PBEsol predicts that K₂AuFeH₆ (P4/mmm) has a magnetic moment per atom of 0.22 μB per atom.
PBE+U gives Bi₃Fe₂CoO₉ (C2/m) a magnetic moment per atom of 0.00 μB per atom.
PBEsol predicts that an isolated sheet of chromium diselenide (remark: not the ground state) has a magnetic moment per atom of 0.72 μB per atom.
PBE predicts that TiVO₃ (R3c) (+1% biaxial strain in the (10-10) plane) has a magnetic moment per atom of 0.00 μB per atom.
As measured, LiNi0.5Mn1.5O4 (cation-ordered cubic spinel, P4332) has a saturation moment per atom of 0.4571 μB (powder, 2 K, VSM magnetization isotherm). PBE gives Li₂NiMn₃O₈ (R3̄m) (remark: not the ground state; doubtful) a magnetic moment per atom of 0.78 μB per atom.
r2SCAN+rVV10 gives Heusler TmAu₂In a magnetic moment per atom of 0.41 μB per atom.
r2SCAN predicts that Ca₂Mg₂Fe₆O₁₃ (Pm) has a magnetic moment per atom of 0.44 μB per atom.
PBE+U predicts that Gd₃Cu₄Ga₄ (Cm) has a magnetic moment per atom of 0.00 μB per atom.
PBEsol predicts that CoAl (Cm) (-1% biaxial strain in the (010) plane) has a magnetic moment per atom of 0.11 μB per atom.
PBEsol gives Li₂FeCoO₄ (P2/m) (remark: doubtful) a magnetic moment per atom of 0.58 μB per atom.
PBE+U gives Gd2Zr3Ge3 (Amm2) a magnetic moment per atom of 1.86 μB per atom.
PBEsol predicts that TiNbO₄ (P4̄m2) (at 3 GPa) has a magnetic moment per atom of 0.15 μB per atom.
PBE predicts that CePtSi₂ (Cmcm) (-0.5% biaxial strain in the (100) plane) has a magnetic moment per atom of 0.09 μB per atom.
r2SCAN predicts that manganese bromide (C2/m) (at 4.5 GPa) has a magnetic moment per atom of 0.00 μB per atom.
PBE predicts that NaVO₂S (P4/mmm) (on the lattice of NaTaO2S) has a magnetic moment per atom of 0.00 μB per atom.
PBEsol gives MnFe3B4 (Pm) (+2% biaxial strain in the (001) plane, other dimensions held) a magnetic moment per atom of 0.68 μB per atom.
PBE+U gives CaCr3Mn4O12 (Im-3) a magnetic moment per atom of 1.20 μB per atom.
PBE gives La₂RuAlO₆ (P4/mmm) (remark: doubtful) a magnetic moment per atom of 0.07 μB per atom.
PBE predicts that La2FeAl3 (R-3m) has a magnetic moment per atom of 0.36 μB per atom.
SCAN predicts that BaFe₂HfO₆ (P4/mmm) (remark: doubtful) has a magnetic moment per atom of 0.78 μB per atom.
PBEsol gives MnTi₂ZrO₆ (R3) (remark: doubtful) a magnetic moment per atom of 0.30 μB per atom.
r2SCAN gives a sheet of CrTe2 (+1.6% uniaxial strain along a shortest lattice vector) a magnetic moment per atom of 0.83 μB per atom.
LDA gives antiperovskite Gd₃AlC (+1% biaxial strain in the (001) plane) a magnetic moment per atom of 4.25 μB per atom.
PBE+U predicts that EuTl3Sb2As (P63/mmc) has a magnetic moment per atom of 1.04 μB per atom.